| formula | space group | system | theory | result | experimental value |
|---|---|---|---|---|---|
| BN | No. 187 | - | rev-vdW-DF2 | lattice constant a 2.512 Å; lattice constant c 6.522 Å; density 2.312 g/cm³; mean distance to the nearest neighbour 1.450 Å | a = 2.504, c = 6.661 Å (α, hexagonal); BN (phase not stated): density = 2.3 g/cm³ (ceramic, 298 K) |
| B2 IrAl | Pm-3m | at 8 GPa | PBEsol | lattice constant a 2.959 Å; density 14.04 g/cm³; mean distance to the nearest neighbour 2.563 Å; shortest distance from Al to its first shell of neighbours 2.563 Å; longest distance from Al to its first shell of neighbours 2.563 Å; change in volume -2.988 % | IrAl (B2, Pm-3m) at ambient pressure: a = 2.985 Å; IrAl (Pm-3m) at ambient pressure: density = 13.709 g/cm³ (X-ray) |
| Al2GaP3 | No. 119 | - | PBEsol | lattice constant a 3.865 Å; lattice constant c 16.36 Å; density 2.945 g/cm³; mean distance to the nearest neighbour 2.364 Å | - |
| anti-La2O3-type Mg3Sb2 | - | - | PBEsol | lattice constant a 4.555 Å; lattice constant c 7.186 Å; density 4.069 g/cm³; mean distance to the nearest neighbour 2.876 Å | a = 4.582, c = 7.243 Å (α, La2O3 type), density = 4.01 g/cm³ (α, calculated from X-ray cell) |
| α-AlLiO2 | - | -3% uniaxial strain along [0001] | PBEsol | lattice constant a 2.812 Å; lattice constant c 13.77 Å; density 3.482 g/cm³; mean distance to the nearest neighbour 1.952 Å; shortest distance from Li to its first shell of neighbours 2.069 Å; longest distance from Li to its first shell of neighbours 2.069 Å | unstrained AlLiO2 (R-3m): a = 2.799, c = 14.18 Å; unstrained AlLiO2 (α, R-3m): density = 3.401 g/cm³ |
| fluorite-type AuGa2 | - | - | PBEsol | lattice constant a 6.085 Å; density 9.915 g/cm³; mean distance to the nearest neighbour 2.635 Å; shortest distance from Au to its first shell of neighbours 2.635 Å; longest distance from Au to its first shell of neighbours 2.635 Å | a = 6.08 Å (fluorite, 298 K) |
| BLiO4Si | No. 82 | -0.8% biaxial strain in the (001) plane | PBEsol | lattice constant a 4.372 Å; lattice constant c 6.886 Å; density 2.772 g/cm³; mean distance to the nearest neighbour 1.572 Å; shortest distance from Li to its first shell of neighbours 2.000 Å; longest distance from Li to its first shell of neighbours 2.000 Å | unstrained BLiO4Si (I-4): a = 4.379, c = 6.778 Å (single crystal, single-crystal diffraction) |
| alpha-Ti | P63/mmc | -1.6% biaxial strain in the (0001) plane | PBEsol | lattice constant a 2.856 Å; lattice constant c 4.651 Å; density 4.839 g/cm³; mean distance to the nearest neighbour 2.851 Å; shortest distance from Ti to its first shell of neighbours 2.851 Å; longest distance from Ti to its first shell of neighbours 2.856 Å | unstrained Ti (P63/mmc): density = 4540 kg/m³, or 4.54 g/cm³ (at STP); unstrained Ti (hcp, P63/mmc): a = 2.95, c = 4.67 Å |
| L12 Al3Sc | No. 221 | - | PBEsol | lattice constant a 4.068 Å; density 3.107 g/cm³; mean distance to the nearest neighbour 2.876 Å | a = 4.103 Å (L12 ordered cubic, 300 K), density = 3.032 g/cm³ (X-ray density) |
| bcc K | - | at 3 GPa | PBEsol | lattice constant a 4.582 Å; density 1.349 g/cm³; mean distance to the nearest neighbour 3.968 Å; shortest distance from K to its first shell of neighbours 3.968 Å; longest distance from K to its first shell of neighbours 3.968 Å; change in volume -32.24 % | K (Im-3m) at ambient pressure: a = 5.23 Å; K (cubic, Im-3m) at ambient pressure: density = 0.86 g/cm³ (293 K) |
| K4P2Zn | No. 166 | - | PBEsol | lattice constant a 5.580 Å; lattice constant c 25.94 Å; density 2.021 g/cm³; mean distance to the nearest neighbour 2.811 Å | a = 5.664, c = 26.101 Å (diffraction) |
| defect chalcopyrite HgIn2Te4 | No. 82 | - | PBEsol | lattice constant a 6.236 Å; lattice constant c 12.40 Å; density 6.476 g/cm³; mean distance to the nearest neighbour 2.812 Å | a = 6.186, c = 12.37 Å (defect chalcopyrite, 298 K, structure assignment uncertain), density = 6.3 g/cm³ (defect chalcopyrite (uncertain)) |
| β-cristobalite O2Si | No. 122 | - | PBEsol | lattice constant a 5.002 Å; lattice constant c 7.352 Å; density 2.169 g/cm³; mean distance to the nearest neighbour 1.621 Å; shortest distance from Si to its first shell of neighbours 1.621 Å; longest distance from Si to its first shell of neighbours 1.621 Å | a = 5.07, c = 7.17 Å (β-cristobalite); O2Si (hexagonal quartz-like): density = 2.65 g/cm³ |
| rock-salt BaS | No. 225 | +1.5% biaxial strain in the (111) plane | PBEsol | lattice constant a 6.374 Å; density 4.346 g/cm³; mean distance to the nearest neighbour 3.187 Å; shortest distance from Ba to its first shell of neighbours 3.187 Å; longest distance from Ba to its first shell of neighbours 3.187 Å; strain normal to the (111) plane -1.461 % | unstrained BaS (Fm-3m): a = 6.384 Å, density = 4.33 g/cm³ (x-ray) |
| Nb | No. 229 | - | PBEsol | lattice constant a 3.268 Å; density 8.839 g/cm³; mean distance to the nearest neighbour 2.830 Å; mean distance from Nb to its 8 nearest neighbours 2.830 Å | a = 3.301 Å (bcc, 298 K), density = 8.58 g/cm³ (298 K, from structural data) |
| AlBN2 | No. 160 | -3% biaxial strain in the (11-20) plane | PBEsol | lattice constant a 2.799 Å; lattice constant c 13.60 Å; density 3.466 g/cm³; mean distance to the nearest neighbour 1.600 Å; shortest distance from Al to its first shell of neighbours 1.779 Å; longest distance from Al to its first shell of neighbours 1.834 Å | - |
| Al3P2As | Imm2 | - | PBEsol | lattice constant a 3.920 Å; lattice constant b 11.75 Å; lattice constant c 5.536 Å; density 2.837 g/cm³; mean distance to the nearest neighbour 2.382 Å | - |
| Sc2InN3 | I4/mmm | +1.2% uniaxial strain along [001] | PBEsol | lattice constant a 3.187 Å; lattice constant c 13.83 Å; density 5.835 g/cm³; mean distance to the nearest neighbour 2.223 Å; shortest distance from Sc to its first shell of neighbours 2.208 Å; longest distance from Sc to its first shell of neighbours 2.329 Å | - |
| delafossite CuInO2 | R-3m | at 6 GPa | PBEsol | lattice constant a 3.244 Å; lattice constant c 17.26 Å; density 6.664 g/cm³; mean distance to the nearest neighbour 1.895 Å; shortest distance from Cu to its first shell of neighbours 1.808 Å; longest distance from Cu to its first shell of neighbours 1.808 Å | CuInO2 (3-layer polytype, R-3m) at ambient pressure: a = 3.29, c = 17.39 Å (powder) |
| wurtzite CdSe | P63mc | at 3 GPa | PBEsol | lattice constant a 4.233 Å; lattice constant c 6.919 Å; density 5.919 g/cm³; mean distance to the nearest neighbour 2.592 Å; shortest distance from Se to its first shell of neighbours 2.592 Å; longest distance from Se to its first shell of neighbours 2.596 Å | CdSe (P63mc) at ambient pressure: a = 4.299, c = 7.015 Å (300 K); CdSe (wurtzite, P63mc) at ambient pressure: density = 5.63 g/cm³ |
| rock-salt CaSe | - | - | PBEsol | lattice constant a 5.876 Å; density 3.898 g/cm³; mean distance to the nearest neighbour 2.938 Å; shortest distance from Ca to its first shell of neighbours 2.938 Å; longest distance from Ca to its first shell of neighbours 2.938 Å | a = 5.92 Å (cF8), density = 3.806 g/cm³ |
| W | No. 229 | - | r2SCAN | lattice constant a 3.173 Å; density 19.11 g/cm³; mean distance to the nearest neighbour 2.748 Å; mean distance from W to its 8 nearest neighbours 2.748 Å | a = 3.155 Å (bcc), density = 19.1 g/cm³ (bcc) |
| A15 SbV3 | No. 223 | - | PBEsol | lattice constant a 4.871 Å; density 7.891 g/cm³; mean distance to the nearest neighbour 2.507 Å | a = 4.939 Å (A15) |
| bcc Na | - | - | PBEsol | lattice constant a 4.171 Å; density 1.052 g/cm³; mean distance to the nearest neighbour 3.612 Å; shortest distance from Na to its first shell of neighbours 3.612 Å; longest distance from Na to its first shell of neighbours 3.612 Å | a = 4.24 Å (bcc, equilibrium value at absolute zero), density = 0.97 g/cm³ (bcc) |